Computed values

MS2 predicts that cubic CuNi4AlSe8 (F-43m, #216) (remark: doubtful: it includes the strain energy of another functional's geometry) has a formation energy of -0.3 eV/atom. PET-OMAD-S (machine-learned potential) predicts that rhombohedral Ta3Zr2C3Si2 (R3m, #160) has a formation energy of -0.7 eV/atom. DFT (LDA) gives Al3PAs2 (C222) (remark: doubtful: it includes the strain energy of another functional's geometry) a formation energy of -0.5 eV/atom. DFT (LDA) gives hexagonal MoZrN2 (P-6m2, #187) a formation energy of -1.5 eV/atom. DFT-PBE predicts that orthorhombic Nb2Si2CGe3 (Cmm2, #35) has a formation energy of 0.3 eV/atom. PBE+U gives Li5MnF8 (Cmmm) a formation energy of -3.1 eV/atom. PET-OMat-S (machine-learned potential) predicts that rhombohedral ordered CuCl0.5I0.5 (R-3m, #166) has a formation energy of -0.2 eV/atom. vdW-DF-cx gives trigonal In3AlGa2P6 (P31m, #157) (remark: doubtful: it includes the strain energy of another functional's geometry) a formation energy of -0.3 eV/atom. DFT-PBE gives rhombohedral Ca2SbF (R-3m, #166) a formation energy of -1.7 eV/atom. DFT (LDA) gives tetragonal Li2CrSe2 (P-4m2, #115) a formation energy of -0.7 eV/atom. LAK predicts that orthorhombic Sb2Se3 (Pnma, #62) (remark: doubtful: it includes the strain energy of another functional's geometry) has a formation energy of -0.2 eV/atom. As measured, it has a formation enthalpy of -127.7 kJ/mol (298 K). DFT (r2SCAN) gives tetragonal LiAgO (I4/mmm, #139) (started as I4/mmm) a formation energy of -1.1 eV/atom. DFT-PBE gives orthorhombic YTi2CoH6 (Amm2, #38) (remark: doubtful: it includes the strain energy of another functional's geometry) a formation energy of -0.3 eV/atom. DFT-PBEsol gives rhombohedral SbFeO3 (R3c, #161) a formation energy of -1.3 eV/atom. PET-OMAD-S (machine-learned potential) gives MgZn3S2Te2 (P3m1) a formation energy of -0.7 eV/atom. DFT-PBE gives Mn6Ga5Si2 (P-62m) a formation energy of 0.1 eV/atom. DFT (r2SCAN) gives trigonal ordered ScTe0.5Se0.5 (P3m1, #156) (remark: doubtful: it includes the strain energy of another functional's geometry) a formation energy of -1.4 eV/atom. PBE+D3(BJ) gives Na4Au2CSe (Amm2) a formation energy of -0.1 eV/atom. r²SCAN+D3(BJ) predicts that trigonal CdIn2SnO6 (P-3m1, #164) has a formation energy of -1.6 eV/atom. PBE+U gives monoclinic Na3CrB2O6 (P21/c, #14) a formation energy of -2.5 eV/atom. WC predicts that tetragonal Cs2AuBiBr6 (P4/mmm, #123) has a formation energy of -1.2 eV/atom. DFT-PBE gives monoclinic ordered Ta0.5Nb0.5As0.5P0.5 (Cm, #8) a formation energy of -0.8 eV/atom. DFT (r2SCAN) gives trigonal In2CO (P3m1, #156) a formation energy of -0.2 eV/atom. MACE-MPA-0 (machine-learned potential) gives cubic Y2MgSe4 (Fd-3m, #227) a formation energy of -1.7 eV/atom. DFT (LDA) predicts that fluorite-type PtAl2 (Fm-3m) has a formation energy of -0.9 eV/atom. In experiments on PtAl2 (Fm-3m), the formation enthalpy is -252 kJ/mol, or -0.8706 eV/atom (quoted from the de Boer and Pretorius compilations). PET-OMAD-S (machine-learned potential) gives ZrTa2Nb2N5 (I4/mmm) a formation energy of -1.3 eV/atom. DFT-PBE gives monoclinic PtAuSi2 (P21/m, #11) a formation energy of -0.3 eV/atom. MACE-MPA-0 (machine-learned potential) gives rhombohedral CrS2 (R-3m, #166) (remark: doubtful: it includes the strain energy of another functional's geometry) a formation energy of -0.5 eV/atom. DFT (LDA) gives orthorhombic SnSO5 (Pnma, #62) (remark: doubtful: it includes the strain energy of another functional's geometry) a formation energy of -1.6 eV/atom. DFT (LDA) gives hexagonal KCdSb (P63mc, #186) a formation energy of -0.3 eV/atom. PET-OMAD-S (machine-learned potential) gives orthorhombic TaWC2 (Imma, #74) a formation energy of -0.2 eV/atom. DFT-PBEsol gives γ-TiCu (P4/nmm) (remark: doubtful: it includes the strain energy of another functional's geometry) a formation energy of -0.1 eV/atom. In experiments on TiCu (P4/nmm), the formation enthalpy is -22.2 kJ/mol (powder, calorimetry).